{"formula": "FeSe", "sg": "Cmme", "case": "+1.2% biaxial strain in the (001) plane", "observed": "unstrained FeSe (P4/nmm): volume 19.65 Å³/atom (293 K, diffraction)", "xc": "DFT (LDA)", "volume [Å³ per atom]": 17.9}
{"formula": "zinc-blende cadmium selenide", "sg": "#216", "observed": "CdSe (P63mc): volume 28.05 Å³/atom (diffraction)", "xc": "revPBE+D3(BJ)", "volume [Å³ per atom]": 28.3}
{"formula": "TaSi5C4Ge2", "sg": "#156", "xc": "DFT-PBEsol", "volume [Å³ per atom]": 13.4}
{"formula": "SiGe", "sg": "#44", "xc": "optB86b-vdW", "volume [Å³ per atom]": 21.9}
{"formula": "B19 TiPd", "case": "uniaxially strained by +1.5% along [010]", "observed": "unstrained TiPd (Pm-3m): volume 16.08 Å³/atom (diffraction)", "xc": "DFT-r2SCAN", "volume [Å³ per atom]": 15.6}
{"formula": "LiBiGe2O6", "sg": "P4/mmm", "case": "at 3 GPa", "xc": "DFT-PBE", "volume [Å³ per atom]": 10.7}
{"formula": "PdNiGeSi", "sg": "Pm", "xc": "DFT-r2SCAN", "volume [Å³ per atom]": 14.1}
{"formula": "hexagonal diplatinum silicide", "case": "under biaxial strain of +2.4% in the (0001) plane", "observed": "unstrained Pt2Si (I4/mmm): volume 15.49 Å³/atom (diffraction)", "xc": "MACE-MPA-0 (machine-learned potential)", "volume [Å³ per atom]": 15.0}
{"formula": "Zr3Si3P8", "sg": "#174", "xc": "PET-OMAD-S (machine-learned potential)", "volume [Å³ per atom]": 18.7}
{"formula": "Ga3P2Sb", "sg": "#119", "xc": "DFT-PBE", "volume [Å³ per atom]": 23.9}
{"formula": "Al4PAsSb2", "sg": "#82", "xc": "MACE-MPA-0 (machine-learned potential)", "volume [Å³ per atom]": 25.4}
{"formula": "BaNi2As2", "sg": "#12", "xc": "DFT-PBE", "volume [Å³ per atom]": 20.5}
{"formula": "ZnCdIn4Se8", "sg": "#5", "case": "uniaxially strained by -1% along [001]", "xc": "DFT-r2SCAN", "volume [Å³ per atom]": 28.3}
{"formula": "lanthanum zirconate pyrochlore", "case": "uniaxially strained by +1% along [111]", "observed": "unstrained La2Zr2O7 (Fd-3m): volume 14.26 Å³/atom (diffraction)", "xc": "PET-OMat-S (machine-learned potential)", "volume [Å³ per atom]": 14.6}
{"formula": "SiPb", "sg": "P63/mmc", "xc": "DFT-PBE", "volume [Å³ per atom]": 26.1}
{"formula": "EuPt2Sn3", "sg": "Cmcm", "xc": "PBE+U", "volume [Å³ per atom]": 22.9}